CsCl-type RbBr in Pm-3m, +2.25% uniaxial strain along [110], other dimensions held / PBEsol / calculated minimum vertical band gap 4.083 eV; vs lab value: unstrained RbBr (Fm-3m): band gap = 7.7 eV (single crystal)
O₅SbTa in I4mm / LDA / calculated minimum vertical band gap 1.967 eV
B20 OsSi / HSE06 / calculated minimum vertical band gap 1.224 eV; vs lab value: band gap = 0.34 eV (cubic FeSi type, 300 K)
O₄SiZr in I4₁/a, keeping the ZrGeO₄ lattice / HSE06 / calculated minimum vertical band gap 5.847 eV
hexagonal BN, (0001) biaxial strain, ε = -3% / HSE06@PBE / calculated minimum vertical band gap 5.096 eV; vs lab value: BN (hexagonal layered, P63/mmc): smallest direct gap = 6.36 eV (film, 300 K, photocurrent excitation spectroscopy)
O₆Pb₂SnTi in Pmm2, strained +2.25% in shear between [100] and [001] / PBE / calculated minimum vertical band gap 1.913 eV
zinc-blende AlSb / PBE0 / calculated minimum vertical band gap 2.774 eV; vs lab value: smallest direct gap = 2.3 eV (zincblende, 295 K, critical point E0, electroreflectance)
LuScSe₇Si₂ in C2, pressure: 8 GPa / optB88-vdW / calculated minimum vertical band gap 1.073 eV
ZnGeTi2O6 in R3, -2% biaxial strain in the (0001) plane / PBE / calculated minimum vertical band gap 1.833 eV
3C-CSi in F-43m, +2.25% biaxial (110) strain at constant perpendicular cell length / HSE06@PBE / calculated minimum vertical band gap 5.449 eV; vs lab value: unstrained CSi (3C, F-43m): smallest direct gap = 6.0 eV (298 K)
AlN₄Sc₂Y in P4/mmm / LDA+SOC (remark: doubtful: the gap is so narrow that the bands may be crossed or inverted) / calculated minimum vertical band gap 0.052 eV
Ba₃Sn₂ in P4₃2₁2, -1% [001] uniaxial strain / PBE+D3(BJ) / calculated minimum vertical band gap 0.596 eV
BiF₆K in P4₂/mcm, pressure: 8 GPa / HSE06@PBE / calculated minimum vertical band gap 5.274 eV
AgLuO2 in R-3m / PBEsol / calculated minimum vertical band gap 1.439 eV
2H-AlN / GW (G0W0 from PBE) / calculated minimum vertical band gap 5.628 eV; vs lab value: band gap = 6.2 eV (wurtzite, 300 K, direct)
Cd4Zn3Te7 in Imm2 / TPSS / calculated minimum vertical band gap 0.922 eV